Li3AuC4 in R-3m / r²SCAN / electronic permittivity by r2SCAN: 4.40
LiGe in I41/a / r²SCAN / density: 3.86 g/cm³ / energy above competing phases: -23 meV/atom / cohesive energy: 3.03 eV/atom / states at Fermi level: 0.05 per eV per atom [experiment: density = 3.75 g/cm³]
CoAl₂F₉ in P3̄m1 / r2SCAN+U (remark: the magnetic order is undecided) / magnetic moment: 0.00 μB/atom
RbNdTa2O7 in P4/mmm / r²SCAN / formation energy: -3.17 eV/atom
Gd₂MnAu₂ in Immm / r²SCAN / volume: 23.1 Å³/atom
brownmillerite-type Sr₂FeScO₅ / r2SCAN+U / density: 4.58 g/cm³ / energy above competing phases: -1 meV/atom
BaSiF₆ in R3̄m / r2SCAN+rVV10 / bulk modulus: 68 GPa
KTl₅S₃ in Cm / r²SCAN / formation energy: -0.58 eV/atom
Hg₆B₈O₁₅ in P2/c, compare: mixture / PBEsol against the same mixture / energy in PBEsol above the mixture of its competing phases: 48 meV per atom
RbOH·4H2O in Amm2 / r2SCAN+rVV10 / calculated band gap: 4.99 eV
BaRu₂O₅F₂ in C2 / r²SCAN / calculated band gap: 0.89 eV
Pt₂MnAl in Fm3̄m / r²SCAN (remark: the magnetic order is undecided) / largest atomic moment: 4.03 μB / magnetisation: 0.00 T / size of the spin polarisation at Fermi level: 0.0 % / lead of parallel spins over the best other order: -3 meV per magnetic atom
PbVWO₆ in P4mm / r²SCAN / volume: 13.9 Å³/atom
Ca3VN3 in Cmcm / r2SCAN+rVV10 / magnetic moment: 0.00 μB/atom
KVO₃ in C2/m / r2SCAN+U / calculated least direct gap: 3.47 eV [experiment: KVO3 (Pbcm): band gap = 3.1 eV (powder, 295 K, diffuse reflectance)]
CaSn(BO3)2 in R-3 / r²SCAN / density: 4.17 g/cm³ / energy above competing phases: -16 meV/atom / cohesive energy: 6.11 eV/atom [experiment: density = 4.2 g/cm³ (nordenskioldine, dolomite type, measured specific gravity)]